Simulation summary

optB88-vdW predicts that SrBaF4 in R-3m, rhombohedral has an average volume per atom of 17.9 Å³ per atom.
PBE0@PBE gives Zn2CdO3 in P63mc, hexagonal a calculated smallest direct gap of 2.355 eV.
PET-MAD-S 1.6 (machine-learned potential) gives Zn3HgMg2Te6 in P3m1, trigonal a formation enthalpy of -0.68 eV atom⁻¹.
PBEsol gives SnSe2O6 in Pa-3, cubic (+1.5% uniaxial deformation along [001]) an average volume per atom of 15.6 Å³ per atom.
PET-OMat-S (machine-learned potential) gives RbCs3Cl4 in Cmmm, orthorhombic (+2% biaxial (001) strain at constant perpendicular cell length) an E_strained − E_unstrained of 3.372 meV/atom and a direction-averaged in-plane stress σip (positive for tension) of 0.717 GPa.
LDA predicts that Al5InN5P in P3m1, trigonal has an average DOS within approximately ±0.4 eV of the Fermi level of 0.056 states/eV per atom.
LDA gives a sheet of VSeTe an average DOS within approximately ±0.2 eV of the Fermi level of 0.916 states/eV per atom, a degree of spin polarisation around EF of -10.36 % and a highest spin moment of any atom of 0.388 μ_B.
r2SCAN predicts that Al3As2Sb in Cm, monoclinic has a density ρ of 3.909 g cm⁻³, an avg. NN distance rNN of 2.493 Å, a lattice parameter a of 21.46 Å, a length of lattice vector b of 4.133 Å, a c lattice constant of 7.163 Å and a lattice angle β of the conventional cell of 109.4 °.
GFN1-xTB (tight binding) gives AlGa3P3Sb in P3m1, trigonal ((10-10) biaxial strain, ε = -3%) an average volume per atom of 22.5 Å³ per atom.
AM05 predicts that cubic perovskite MnRbF3 ((001) biaxial strain, ε = +1%) has an average volume per atom of 15.4 Å³ per atom.
PBEsol gives Ti2C in Fd-3m, cubic ((001) biaxial strain, ε = -0.5%) a density ρ of 4.601 g cm⁻³, an avg. NN distance rNN of 2.084 Å, a minimum first-shell coordination distance d_min of Ti of 2.084 Å, a distance from titanium to the furthest atom in its first coordination sphere of 2.091 Å and an εzz (z normal to the (001) plane) of 0.542 %.
PBE+U gives Ag2SnV3O8 in Cc an average volume per atom of 12.4 Å³ per atom.
PET-OMAD-S (machine-learned potential) predicts that wurtzite MgS in P63mc has a C44 of 16.11 GPa, a Voigt-Reuss-Hill Poisson ratio ν_VRH of 0.373, a longitudinal wave velocity of the polycrystalline aggregate of 6.058 km/s, a speed of sound (shear waves, polycrystal) of 2.724 km/s and a Debye temperature ΘD from the average sound velocity of 323.8 K.
LDA predicts that In2SbF in P-6m2, hexagonal (at p = 1 GPa) has an average volume per atom of 22.2 Å³ per atom.
GLLB-SC gives Zn2SSe in P3m1 (-0.75% biaxial strain in the (0001) plane) a calculated smallest direct gap of 2.904 eV.
PBEsol gives an atomically thin sheet of TiS2 (constrained to the TiSe2 lattice) an avg. NN distance rNN of 2.426 Å, a vertical height h between the lowest and highest atoms of 2.753 Å and a ⟨dNN⟩ (S site, 3-fold coordination) of 2.426 Å.
HSE06@PBE predicts that Ga2Ca5As6 in Pbam, orthorhombic (at p = 2 GPa) has a calculated bandgap energy of 0.75 eV.
LDA gives Bi4SbO4I in C2/m an average DOS within approximately ±0.2 eV of the Fermi level of 0.064 states/eV per atom.
PBE gives Pd2EuGe2 in P4/nmm, tetragonal ((110) biaxial strain, ε = +0.75%) an average volume per atom of 19.7 Å³ per atom.
PBEsol gives B2AsPO8 in I-4, tetragonal an average volume per atom of 11.1 Å³ per atom.
vdW-DF-cx predicts that NiCoFePd in Pmm2, orthorhombic has an average DOS within approximately ±0.2 eV of the Fermi level of 1.035 states/eV per atom, a mean Fermi velocity ⟨vF⟩ of 2.718 10⁵ m/s, a degree of spin polarisation around EF of -70.98 % and a highest spin moment of any atom of 2.751 μ_B.
r2SCAN gives In8P3As5 in Amm2, orthorhombic (Amm2 site ordering, fraction of unlike pairs = 54%) a calculated bandgap energy of 0.40 eV.
HSEsol predicts that an atomically thin sheet of BiSbTe3 has a calculated bandgap energy of 1.10 eV.
MACE-MPA-0 (machine-learned potential) gives Al2ScLaO6 in R32, rhombohedral an average volume per atom of 10.5 Å³ per atom.
PBE+D3(BJ) gives ZrSeTe in P3m1 (on the lattice of PtSeTe) a mean Fermi velocity ⟨vF⟩ of 4.117 10⁵ m/s, a free-carrier plasma energy averaged over all directions of 2.577 eV, an intraband plasma energy for polarisation parallel to the basal plane of 2.827 eV, an unscreened plasma frequency along c of 1.982 eV, an orientationally averaged ρλ figure of merit of 36.08 10⁻¹⁶ Ω m² and an in-plane ρ0 × λ (⊥ c) of 30.52 10⁻¹⁶ Ω m².
When unstrained MgGeO3 (Pbca) is measured, the optical gap is 5.68 eV (polycrystal, 295 K, diffuse reflectance). HSE06@PBE predicts that ilmenite-type MgGeO3 (+1.5% uniaxial deformation along [11-20]) has a calculated bandgap energy of 5.93 eV.
PBE predicts that Zn3Li in I4/mmm, tetragonal (constrained to the LiCu3 lattice) has an avg. NN distance rNN of 2.580 Å and a ⟨dNN⟩ (Zn site, 12-fold coordination) of 2.586 Å.
PET-OMat-S (machine-learned potential) gives Zn2Ni5Fe3 in P4/mmm, tetragonal ((001) biaxial strain, ε = -0.75%) an E_strained − E_unstrained of 0.669 meV/atom and a direction-averaged in-plane stress σip (positive for tension) of -1.253 GPa.
PBE gives VWO4 in Pmn21, orthorhombic ((010) biaxial strain, ε = +1.5%) an average DOS within approximately ±0.4 eV of the Fermi level of 0.451 states/eV per atom, a degree of spin polarisation around EF of 38.77 %, a highest spin moment of any atom of 1.582 μ_B, an E_strained − E_unstrained of 4.079 meV/atom and a direction-averaged in-plane stress σip (positive for tension) of 4.368 GPa.
PBEsol predicts that Al3Cu3Ni2 in P-6m2, hexagonal has an average volume per atom of 12.9 Å³ per atom.
PBE0 predicts that Ga2In3P2As3 in R3m, rhombohedral (at p = 1 GPa) has a calculated smallest direct gap of 1.366 eV.
MACE-MPA-0 (machine-learned potential) gives HfSe2 in I-42d, tetragonal a frequency of the lowest Γ-point optical mode (negative values denote imaginary frequencies) of 44.68 cm^-1.